- InSb3Te6 (Cm), +5.4% shear strain between [001] and [010]: r2SCAN+rVV10 calculated smallest direct gap 0.682 eV
- InSc3O6 (Cm), +2.4% biaxial strain in the (010) plane: r2SCAN+rVV10 calculated smallest direct gap 3.911 eV
- cuprite (copper(I) oxide), +3% uniaxial strain parallel to [111]: GW (G0W0@PBE) calculated smallest direct gap 1.200 eV; vs observed: unstrained Cu2O (cuprite, Pn-3m): band gap = 2.17 eV
- ordered Sn₀.₁₂₅Ge₀.₆₂₅Si₀.₂₅ (Cm): GFN1-xTB (tight binding) (remark: doubtful: the gap is so narrow that the bands may be crossed or inverted) calculated smallest direct gap 0.163 eV
- ordered Si₀.₅Ge₂.₅N₄ (Cc), -2.4% (001) biaxial strain, out-of-plane dimension fixed: DFT-HSE06 calculated smallest direct gap 4.890 eV
- Cs2TiF6 (P-3m1): DFT-HSE06 calculated smallest direct gap 7.178 eV
- Ge1 Hf1 Pt1 (F4̄3m), cell parameters taken from TiPtGe: DFT-PBEsol calculated smallest direct gap 2.193 eV
- Ga1 Ge1 O7 Sc1 Si1 (P1), -3% isotropic strain within the (001) plane: optB88-vdW calculated smallest direct gap 4.126 eV
- ordered Sn₀.₁₂₅Si₀.₃₇₅Ge₀.₅ (P4̄3m): GW (G0W0@PBE) calculated smallest direct gap 0.733 eV
- NiAs-type magnesium telluride (P6₃/mmc), at 3 GPa: DFT-PBE calculated smallest direct gap 2.146 eV; vs observed: MgTe (F-43m) at ambient pressure: band gap = 3.67 eV (2 K)
- MoSe₂ (molybdenum diselenide), freestanding sheet, uniaxial strain of +2.4% in the sheet plane, transverse to the shortest primitive vector: HSE03 calculated smallest direct gap 1.774 eV
- wurtzite Si₀.₅Ge₀.₅ (P6₃mc): PW91 calculated smallest direct gap 0.531 eV